With BEEF-vdW, we obtain for Cd replacing Pd (CdPd) (site 1 of 6) in trigonal Co$_4$Pd$_3$ (space group P3m1) (16.7% Cd doping) a density of states within about 0.4 eV of the Fermi level of 1.064 states/eV per atom, a spin polarisation near the Fermi level of -69.57 %, a net spin moment of the cell of 15.82 μB and a largest spin moment on one atom of 1.988 μB.
Calculations on Pb replacing Ag (PbAg) in L12 Pt$_3$Ag (space group Pm$\bar{3}$m) (25% Pb doping) with DFT-PBEsol yield a density of states within about 0.4 eV of the Fermi level of 0.890 states/eV per atom.
With DFT-PBEsol, we obtain for a neutral Hf-on-Pt antisite (site 2 of 3) in Ca2HfPt4Ga3 (space group P-4m2) (30-atom cell) a density of states within about 0.4 eV of the Fermi level of 0.567 states/eV per atom.
Calculations on Ba2Al3 (space group P-1) with HISS yield a density of states within about 0.4 eV of the Fermi level of 0.456 states/eV per atom.
Calculations on a neutral H interstitial (H$_{i}$) in orthorhombic YZr$_3$N$_4$ (space group Cmmm) (32-atom host supercell) with DFT (r2SCAN) yield a density of states within about 0.4 eV of the Fermi level of 0.274 states/eV per atom.
Calculations on Pt substituting for Au (site 1 of 4) in Au4CuInSn6 (space group R3) (1 in 8) with DFT (r2SCAN) yield a density of states within about 0.4 eV of the Fermi level of 0.363 states/eV per atom.
With hybrid DFT (HSE06), we obtain for orthorhombic SrNiZnGe$_2$ (space group F222) a density of states within about 0.4 eV of the Fermi level of 0.331 states/eV per atom.
With DFT-PBEsol, we obtain for cubic MgHfPtPd (space group F$\bar{4}$3m) a density of states within about 0.4 eV of the Fermi level of 0.534 states/eV per atom.
Calculations on orthorhombic Mg$_5$AgZn$_2$ (space group Fmmm) with rVV10 yield a density of states within about 0.4 eV of the Fermi level of 0.328 states/eV per atom.
With r2SCAN+D3(BJ)-ATM+SOC, we obtain for cubic PtGaGe (space group F$\bar{4}$3m) a density of states within about 0.4 eV of the Fermi level of 0.290 states/eV per atom.
Calculations on tetragonal Pd$_8$SeS (space group P$\bar{4}$) with hybrid DFT (HSE06) yield a density of states within about 0.4 eV of the Fermi level of 0.364 states/eV per atom.
With DFT-PBEsol, we obtain for a neutral Pd vacancy (12-fold site) in Pd5SnGe (space group P4/mmm) (28-atom cell) a density of states within about 0.4 eV of the Fermi level of 0.252 states/eV per atom.
Calculations on Sc substituting for Ca in Ca2LaIn9 (space group P4/mmm) (1 in 4) with HSE12 yield a density of states within about 0.4 eV of the Fermi level of 0.397 states/eV per atom.
With DFT-PBEsol, we obtain for Zn replacing Al (ZnAl) (8-fold site) in tetragonal BaGa$_4$Al$_3$ (space group P4/mmm) (16.7% Zn doping) (remark: doubtful: the k-mesh, or the interpolation on it, may be too coarse) a density of states within about 0.4 eV of the Fermi level of 0.254 states/eV per atom.
Measurements on FeGe2 (I4/mcm) find an ordered moment of 1.2 μB (for Fe). Calculations on FeGe2 (space group I4/mcm) with DFT (LDA) yield a density of states within about 0.4 eV of the Fermi level of 0.624 states/eV per atom, a spin polarisation near the Fermi level of -30.58 % and a largest spin moment on one atom of 1.167 μB.
Calculations on orthorhombic Sc$_2$IrPd$_3$Si$_4$ (space group C222) with rev-vdW-DF2 yield a density of states within about 0.4 eV of the Fermi level of 0.437 states/eV per atom.
With SOGGA11, we obtain for orthorhombic Ti$_4$Cu$_2$Al$_3$Pt (space group Amm2) a density of states within about 0.4 eV of the Fermi level of 0.887 states/eV per atom, a spin polarisation near the Fermi level of -0.03 % and a largest spin moment on one atom of 0.130 μB.
Calculations on a neutral Ba vacancy (site 1 of 2) in BaMoO3 (space group P63/mmc) (40-atom cell) with DFT-PBEsol yield a density of states within about 0.4 eV of the Fermi level of 0.376 states/eV per atom.
Calculations on a neutral Zn vacancy in Cu9ZnGa2 (space group P4/mmm) (48-atom cell) with r2SCAN+D3(BJ)-ATM+SOC yield a density of states within about 0.4 eV of the Fermi level of 0.283 states/eV per atom.
Calculations on hexagonal Ta$_4$Cr$_3$ (space group P6/mmm) with hybrid DFT (HSE06) yield a density of states within about 0.4 eV of the Fermi level of 0.549 states/eV per atom.
Calculations on a neutral Cr vacancy in CrIr5 (space group Amm2) (36-atom cell) with DFT (r2SCAN) yield a density of states within about 0.4 eV of the Fermi level of 0.896 states/eV per atom.
Calculations on orthorhombic Sc$_5$Co$_2$As (space group Fmmm) with vdW-DF3-opt2 yield a density of states within about 0.4 eV of the Fermi level of 1.048 states/eV per atom.
With HSE03, we obtain for Bi replacing Sc (BiSc) in cubic ScZr$_3$O (space group Pm$\bar{3}$m) (sublattice concentration 1/8) a density of states within about 0.4 eV of the Fermi level of 0.757 states/eV per atom.
With SOGGA11, we obtain for a neutral Zn vacancy (VZn) in orthorhombic CaZn (space group Cmcm) (24-atom host supercell) a density of states within about 0.4 eV of the Fermi level of 0.794 states/eV per atom.
With DFT-PBEsol, we obtain for a neutral vanadium vacancy (Vac$_{V}$) in tetragonal V$_2$Ru$_3$ (space group I4/mmm) (25-atom host supercell) a density of states within about 0.4 eV of the Fermi level of 0.881 states/eV per atom.
Experiment gives SrRuO3 (Pnma) an ordered moment of 1.4 μB (for Ru, at a low temperature, by neutron diffraction, on a powder). With DFT (LDA), we obtain for SrRuO3 (space group I4/mcm) a density of states within about 0.4 eV of the Fermi level of 0.644 states/eV per atom, a spin polarisation near the Fermi level of -10.31 % and a largest spin moment on one atom of 0.980 μB.
With hybrid DFT (HSE06), we obtain for monoclinic SnGe$_4$C (space group Cm) a density of states within about 0.4 eV of the Fermi level of 0.082 states/eV per atom.
Calculations on Bi replacing Se (BiSe) (site 7 of 7) in monoclinic TaSn$_3$SSe$_7$ (space group Pm) (14.3% Bi doping) with r2SCAN+rVV10 (remark: doubtful: the average over energy may be far from the value at the Fermi level itself, and can even change the other way) yield a density of states within about 0.4 eV of the Fermi level of 0.224 states/eV per atom.
With DFT-PBEsol, we obtain for a neutral Ru vacancy (next to 6 Ru, 1 Sb and 7 Ti) in Ti5Ru6Sb (space group Immm) (24-atom cell) (remark: doubtful: the average over energy may be far from the value at the Fermi level itself, and can even change the other way) a density of states within about 0.4 eV of the Fermi level of 0.305 states/eV per atom.
Calculations on cubic V$_6$CoRh (space group Pm$\bar{3}$) with LDA (VWN) yield a density of states within about 0.4 eV of the Fermi level of 1.049 states/eV per atom.
With OFR2, we obtain for monoclinic MoAs$_2$ (space group C2/m) a density of states within about 0.4 eV of the Fermi level of 0.398 states/eV per atom.
With SCAN+rVV10, we obtain for a neutral P-on-Se antisite (site 3 of 3) in La8P3Se5 (space group R-3m) (32-atom cell) a density of states within about 0.4 eV of the Fermi level of 0.397 states/eV per atom.